Cd3S2Se (space group #8), neutral missing Cd atom (V_Cd) (site 5 of 6), relative to the pure elements, supercell of 36 atoms by WC (remark: doubtful: it includes the strain energy of another functional's geometry) → formation energy E_f 3.66 eV
intermetallic TiAu4(110) surface (space group #87), thickness t = 4.5 Å by PBE → theoretical electronic band gap 0.00 eV
orthorhombic barium dichloride(001) surface, thickness t = 4.7 Å by PBEsol+D3 → electron affinity 2.27 eV
cadmium(II) chloride, neutral missing Cl atom (V_Cl) in a sheet, Cd-rich limit, 36-atom supercell by WC (remark: doubtful: a missing or small moment may come from starting with too little spin, or none) → formation energy E_f 1.89 eV
PtPdGe2 (space group Pmn21), (010) surface, 11.4 Å film by PBE → surface energy 1.29 J/m2
Sn2Si3CGe4 (space group #44) by r2SCAN → DOS near E_F (about ±0.2 eV) 0.098 states/eV per atom
W2SSe3 (space group P3m1), neutral W vacancy (next to 3 S and 3 Se), 24-atom cell, from the pure elements by PBE (remark: doubtful: it includes the strain energy of another functional's geometry) → formation energy E_f 5.05 eV
intermetallic VAuZn2(110) surface (space group #123), thickness t = 3.9 Å by PET-OMAD-S (machine-learned potential) → surface energy 1.44 J/m2
Pb2GeSi9C12 (space group #156) by PW91 → m_e* 0.66 m0
wolframite-type manganese(II) tungstate by PW91 → magnetization M 0.83 μB per atom
scandium gallium aluminum nitride (ScGa2AlN4) (space group #111) by PBE → theoretical widest gap in the density of states around E_F 2.357 eV, theoretical HOMO-LUMO energy gap ΔE_HL 2.357 eV
In4Al2Ga2S3Se5 (space group Pm) by PBE+D3(BJ) → mean interatomic distance between gallium and its 4 nearest neighbouring atoms 2.514 Å, mean interatomic distance between aluminum and its 4 nearest neighbouring atoms 2.439 Å
β-TaNO(001) surface (space group #14), thickness t = 5.2 Å by PBE → average nearest-neighbor distance ⟨d_NN⟩ 1.928 Å, separation of the film's two opposite outermost atomic planes 4.542 Å, minimum distance between any two atoms 1.909 Å
GaInAsSb(11-20) surface (space group #156), thickness t = 6.5 Å by HSE06 → electron affinity 4.16 eV
SnGeSe2 (space group #11), 2D form, 2 ML by HSE06@PBE → theoretical electronic band gap 1.08 eV
GeSb2Se2Te2 (space group #160), 2D form, layer count 1 by MS2 (remark: doubtful: it includes the strain energy of another functional's geometry) → E_f -0.12 eV per atom
Zn6WTeN8 (space group #6), C substitutional on N (C_N) (site 3 of 6), 6.25% C-doped by PBE → total spin moment per cell 1 μB, maximum spin magnetic moment on a single atom 0.518 μB
Sn2GeSeTe2 (space group P3m1), (11-20) surface, 4.3 Å film by PET-OMAD-S (machine-learned potential) → surface energy 0.25 J/m2
magnesium zinc oxide (MgZn2O3) (space group #44), Al substitutional on Zn (Al_Zn), on 1 of 10 sublattice sites by mBJ → theoretical widest gap in the density of states around E_F 3.017 eV, theoretical HOMO-LUMO energy gap ΔE_HL 0.000 eV [expt.: MgZn2O3 (alloy, P63mc): band gap = 3.99 eV (film, optical transmission)]
rock-salt SrTe (space group Fm-3m), (110) surface, 4.8 Å film by RPBE → theoretical minimum direct band gap 2.289 eV [expt.: bulk SrTe (Fm-3m): smallest direct gap = 3.6 eV (optical spectroscopy)]
In5GaSe5S (space group Cm), sheet, 2 layers by LDA (remark: doubtful) → valence band maximum below the vacuum level 5.67 eV
tungsten molybdenum silicide (W2MoSi6) (space group #139) by optB88-vdW → DOS near E_F (about ±0.2 eV) 0.086 states/eV per atom
GeSiO4(010) surface (space group #65), thickness t = 12.3 Å by MACE-MPA-0 (machine-learned potential) → surface energy 0.96 J/m2
AlGaPAs(010) surface (space group #26), thickness t = 6.8 Å by HSE06@PBE → theoretical minimum direct band gap 2.034 eV